ZnHfN2 (space group P3m1) was studied in HSE06, where its calculated least direct gap equals 3.69 eV, its calculated band gap with spin-orbit coupling equals 3.31 eV, its density equals 9.33 g/cm³ and its energy above competing phases equals -45 meV/atom.
Within HSE06, SrPa2O6 (space group P-3m1) is found to have a calculated least direct gap of 5.17 eV, a density of 8.59 g/cm³ and an energy above competing phases of 17 meV/atom.
In2SiTe (space group I-42d) was studied in HSE06, where its calculated least direct gap equals 1.10 eV.
Within r²SCAN+U, Ba2FeSbO6 (space group Fm-3m) is found to have a calculated least direct gap of 2.45 eV.
Within HSE06, Cs2S2O5 (space group P21/m) is found to have a calculated least direct gap of 4.71 eV and a calculated band gap with spin-orbit coupling of 4.67 eV.
Within HSE06, PbSn3Ge2Te6 (space group P3m1) is found to have a calculated least direct gap of 0.71 eV.
PbGa2Te4 (space group I422) was studied in HSE06, where its calculated least direct gap equals 1.66 eV.
Within HSE06, BiCdO3 (space group R3) is found to have a calculated least direct gap of 2.37 eV.
Within HSE06, CsAlBi4 (space group Pnma) is found to have a calculated least direct gap of 0.41 eV.
Tl2Hg4AlCl9 (space group P1) was studied in HSEsol, where its calculated least direct gap equals 4.16 eV, its calculated band gap with spin-orbit coupling equals 4.08 eV, its density equals 5.25 g/cm³ and its energy above competing phases equals 30 meV/atom.
NaVO3 (space group Cc) was studied in HSE06, where its calculated least direct gap equals 3.13 eV. Experimentally, NaVO3 (C2/c) has a band gap of 3.1 eV (powder, 295 K, diffuse reflectance).
Within r²SCAN0, CsAlO2 (space group I4/mmm) is found to have a calculated least direct gap of 5.93 eV, a density of 4.50 g/cm³ and an energy above competing phases of 77 meV/atom.
Within HSE06, RbMn4O8 (space group P2/m) is found to have a calculated least direct gap of 2.21 eV.
Within HSE06, CdIn6As4Se4 (space group F-43m) is found to have a calculated least direct gap of 0.67 eV.
Within r²SCANh, CdGe2As2Cl2 (space group P-3m1) is found to have a calculated least direct gap of 1.89 eV, a density of 4.37 g/cm³ and an energy above competing phases of 22 meV/atom.
Si11As4 (space group P-3m1) was studied in HSE06, where its calculated least direct gap equals 1.70 eV.
Within HSE06, CuAu-I ordered InGaAs2 is found to have a calculated least direct gap of 0.63 eV. Experiment gives Ga0.5In0.5As (alloy, F-43m) a band gap of 0.81 eV.
Within r²SCANh, Au2GaAlS4 (space group P2/m) is found to have a calculated least direct gap of 2.23 eV, a calculated band gap with spin-orbit coupling of 1.43 eV, a density of 6.52 g/cm³ and an energy above competing phases of 37 meV/atom.
Within HSE06, InTaCl3 (space group R-3) is found to have a calculated least direct gap of 1.13 eV.
Within r²SCANh, Bi2Ti3O9 (space group Cc) is found to have a calculated least direct gap of 3.50 eV, a calculated band gap with spin-orbit coupling of 3.36 eV, a density of 6.66 g/cm³ and an energy above competing phases of 40 meV/atom.
Within HSE06+D3, SnONH (space group P21/m) is found to have a calculated least direct gap of 3.40 eV, a density of 5.62 g/cm³ and an energy above competing phases of 58 meV/atom.
α-LaS2 was studied in HSE06, where its calculated least direct gap equals 1.78 eV and its calculated band gap with spin-orbit coupling equals 1.26 eV.
Cs2NiO3 (space group Cmcm) was studied in r²SCAN+U, where its calculated least direct gap equals 0.73 eV and its calculated band gap with spin-orbit coupling equals 0.52 eV.
Ba3IrO6 (space group C2/m) was studied in HSE06, where its calculated least direct gap equals 2.05 eV.